DFT results

crystal & symmetry & functional & volume per atom [A^3/atom] & observed \\
\hline
ScCrO3 & R-3 & r²SCAN+U & 10.7 & - \\
orthorhombic Li$_{2}$(N$_{3}$)Cl & Ibam & PBE & 16.3 & - \\
SrThF6 & P-6 & PBE0 & 16.5 & - \\
orthorhombic AuIn$_{2}$ & Cmce & r2SCAN & 22.8 & AuIn2 (Fm-3m): volume = 22.91 Å³/atom (diffraction) \\
triclinic Li$_{10}$Be$_{2}$O$_{7}$ & P-1 & PBE & 8.4 & - \\
triclinic Mg$_{2}$NiIrO$_{6}$ & P-1 & r²SCAN+U & 10.8 & - \\
tetragonal KRaSeF & P4/nmm & HSE06 & 29.2 & - \\
rhombohedral AgIrO$_{2}$ & R-3m & r2SCAN & 13.3 & - \\
monoclinic Mn$_{3}$F$_{8}$ & P2 & r²SCAN+U & 13.0 & - \\
monoclinic CsGaTe$_{2}$ & C2/c & r²SCAN+rVV10 & 39.0 & volume = 38.40 Å³/atom (diffraction) \\
orthorhombic Fe$_{2}$InSn$_{3}$ & Fmm2 & PBE & 19.2 & - \\
tetragonal B$_{7}$C$_{10}$N$_{3}$ & P-4m2 & r2SCAN & 6.1 & - \\
tetragonal SrSc$_{2}$ThO$_{6}$ & P4/nbm & r2SCAN & 13.1 & - \\
tetragonal PaSbTe & P4/nmm & r²SCAN+rVV10 & 28.5 & - \\
tetragonal Cd$_{3}$ZnSe$_{4}$ & I-42m & r²SCAN+rVV10 & 26.8 & - \\
rhombohedral BaMo$_{6}$S$_{8}$ & R-3 & r2SCAN & 20.1 & volume = 19.54 Å³/atom (177 K, diffraction) \\
rhombohedral AgAsSe$_{2}$ & R3m & r²SCAN+rVV10 & 23.2 & AgAsSe2 (R-3m): volume = 22.54 Å³/atom (diffraction) \\
monoclinic Fr$_{4}$Sn$_{2}$S$_{5}$ & Cm & r2SCAN & 40.4 & - \\
hexagonal V$_{2}$W$_{2}$GeC$_{3}$ & P-6m2 & r2SCAN & 11.1 & - \\
RbInBr2 & R-3m & r²SCAN+rVV10 & 37.9 & - \\
orthorhombic Ta$_{3}$BN & Pnma & r²SCAN+rVV10 & 12.4 & - \\
tetragonal CsRbSe & P4/nmm & r²SCAN+rVV10 & 45.3 & - \\
ZrFe4Co6Pd & P4/mmm & PBE & 12.5 & - \\
orthorhombic SrInI$_{3}$ & Cmcm & r²SCAN+rVV10 & 41.9 & - \\
rhombohedral rubidium hexafluorobismuthate & R-3m & PBE & 19.6 & RbBiF6 (R-3): volume = 16.93 Å³/atom (diffraction) \\
tetragonal NH$_{4}$FeF$_{4}$ & I-4c2 & r2SCAN & 9.1 & - \\
orthorhombic NaCuTiSe$_{3}$ & Cmcm & r2SCAN & 20.6 & - \\
orthorhombic DyNiSn & Pnma & r2SCAN & 20.1 & volume = 20.26 Å³/atom (diffraction) \\
orthorhombic Li$_{4}$H(NH$_{2}$)$_{3}$ & Pmm2 & HSE06 & 9.3 & - \\
La1 Rb1 S2 & P-3m1, No. 164 & r2SCAN & 31.3 & La1 Rb1 S2 (R-3m): volume = 30.54 Å³/atom (293 K, diffraction) \\
hexagonal bismuth chloride & P6$_{3}$ & r²SCAN+rVV10 & 25.6 & BiCl3 (Pna21): volume = 27.58 Å³/atom (diffraction) \\
Bi3O4Br & P2/c & r²SCAN+rVV10 & 19.2 & Bi3O4Br (Pnna): volume = 19.23 Å³/atom (diffraction) \\